Task: estimate the PBEsol+DMFT at 600 K, paramagnetic result for NiKAsO4 (space group R-3, rhombohedral).
Answer: largest instantaneous local magnetic moment along one axis from DMFT 1.91 μ_B, maximum persistent local magnetic moment along one axis in the paramagnetic state (DMFT) 1.9 μ_B and paramagnetic DFT+DMFT gap 4.5 eV

Task: estimate the PBEsol+DMFT at 600 K, paramagnetic result for nickel orthotellurate (space group R3, rhombohedral).
Answer: largest instantaneous local magnetic moment along one axis from DMFT 1.92 μ_B, maximum persistent local magnetic moment along one axis in the paramagnetic state (DMFT) 1.9 μ_B and paramagnetic DFT+DMFT gap 2.8 eV
Experiment gives Ni3TeO6 (R3) a band gap of 2.6 eV (single crystal, optical transmittance).

Q: What does PBEsol+DMFT at 600 K, paramagnetic give for gamma-manganese selenide?
A: The largest instantaneous local magnetic moment along one axis from DMFT is 4.81 μ_B, the maximum persistent local magnetic moment along one axis in the paramagnetic state (DMFT) is 4.8 μ_B and the paramagnetic DFT+DMFT gap is 2.3 eV.
In the lab, MnSe (P63mc) shows a band gap of 3.5 eV (nanostructure, optical gap).

Task: estimate the PBEsol+DMFT at 600 K, paramagnetic result for CrLaSbO6 (space group P2/c, monoclinic).
Answer: largest instantaneous local magnetic moment along one axis from DMFT 2.34 μ_B and maximum persistent local magnetic moment along one axis in the paramagnetic state (DMFT) 2.0 μ_B